Computed values

Calculations on tetragonal SrCuAl2Si (space group P4/nmm) with PBE yield a ΔH_f of -0.3 eV per atom.
With r2SCAN, we obtain for MoPt2-type WPt2 a ΔH_f of -0.3 eV per atom.
With r2SCAN, we obtain for tetragonal Ba2RuO3(BO3) (space group P4bm) a ΔH_f of -2.4 eV per atom.
Calculations on BaZrF6 (space group Fm-3m) with PBE yield a ΔH_f of -3.8 eV per atom.
Calculations on CaFe2O4-type NaCr2O4 with r2SCAN yield a ΔH_f of -2.3 eV per atom.
Measurements on LuPO4 (I41/amd) find a formation enthalpy of -1956 kJ/mol (powder, 298.15 K, oxide-melt solution calorimetry). Calculations on orthorhombic LuPO4 (space group Cmcm) with PBE yield a ΔH_f of -2.9 eV per atom.
With r2SCAN+rVV10, we obtain for MoKrI3 (space group P-31m) a ΔH_f of -0.3 eV per atom.
Calculations on MnFeF5·2H2O (space group Imma) with r2SCAN+U yield a ΔH_f of -2.0 eV per atom.
Calculations on ZrIr (space group P63/mmc) with PBE yield a ΔH_f of -0.8 eV per atom.
With r2SCAN, we obtain for orthorhombic YBeO2F (space group C222_1) a ΔH_f of -3.5 eV per atom.
Calculations on trigonal Hf2N2S (space group P-3m1) with PBE yield a ΔH_f of -1.7 eV per atom.
Calculations on monoclinic La2MnGaO6 (space group P2_1/c) with r2SCAN+U yield a ΔH_f of -3.0 eV per atom.
With r2SCAN, we obtain for orthorhombic Cs2CoH7 (space group Imm2) a ΔH_f of -0.2 eV per atom.
Calculations on tetragonal KRh2As2 (space group I4/mmm) with r2SCAN+rVV10 yield a ΔH_f of -0.7 eV per atom.
Experimentally, K2PdBr4 (P4/mmm) has a formation enthalpy of -938.1 kJ/mol (298.15 K, National Bureau of Standards selected thermochemical value). With r2SCAN+rVV10, we obtain for tetragonal K2PdBr4 (space group P4/mmm) a ΔH_f of -1.3 eV per atom.
With r2SCAN, we obtain for tetragonal LaRhAs (space group I4_1md) a ΔH_f of -1.3 eV per atom.
When SnSe2 (P-3m1) is measured, the formation enthalpy is -124.7 kJ/mol, or -0.4308 eV/atom (298 K). With PBE, we obtain for cubic SnSe2 (space group Fd-3m) a ΔH_f of -0.3 eV per atom.
Calculations on chalcopyrite MgSiAs2 (space group I-42d) with r2SCAN+rVV10 yield a ΔH_f of -0.4 eV per atom.
With PBE, we obtain for tetragonal TiVAl6 (space group P4/mmm) a ΔH_f of -0.3 eV per atom.
Calculations on orthorhombic Ba2La4CuPtO10 (space group Cmmm) with r2SCAN yield a ΔH_f of -2.9 eV per atom.
Measurements on YZn (Pm-3m) find a formation enthalpy of -89.7 kJ/mol, or -0.465 eV per atom (give or take 0.023, extrapolated from higher temperatures, at 298 K, from the vapour pressure of zinc). With r2SCAN, we obtain for B2 YZn (space group Pm-3m) a ΔH_f of -0.4 eV per atom.
Calculations on hexagonal PaUTi (space group P6_3/mmc) with r2SCAN yield a ΔH_f of 0.0 eV per atom.
Calculations on cubic La6GaBr7 (space group Fm-3m) with r2SCAN+U yield a ΔH_f of -1.6 eV per atom.
Calculations on cubic NaPd6Pb (space group Fm-3m) with PBE yield a ΔH_f of -0.2 eV per atom.
With r2SCAN, we obtain for monoclinic CaLaMn2O6 (space group P2_1/m) a ΔH_f of -2.8 eV per atom.
With r2SCAN, we obtain for BaNb2O6 (space group Pmma) a ΔH_f of -3.1 eV per atom.
Calculations on tetragonal LuIr2Si2 (space group P4/nmm) with r2SCAN yield a ΔH_f of -1.1 eV per atom.
Calculations on orthorhombic Na2Li3AuS3 (space group Aem2) with r2SCAN yield a ΔH_f of -1.2 eV per atom.
Experimentally, LiBO2 (P21/c) has a formation enthalpy of -1032.2 kJ/mol (298.15 K). Calculations on tetragonal LiBO2 (space group I-42d) with r2SCAN yield a ΔH_f of -2.6 eV per atom.
When MgWO4 (P2/c) is measured, the formation enthalpy is -345.2 kcal/mol (298 K). Calculations on monoclinic MgWO4 (space group C2/m) with PBE yield a ΔH_f of -2.4 eV per atom.
With r2SCAN, we obtain for WNiIr2 (space group P4/mmm) a ΔH_f of -0.1 eV per atom.
Calculations on cubic Ba3Ir4In4 (space group I-43m) with r2SCAN yield a ΔH_f of -0.4 eV per atom.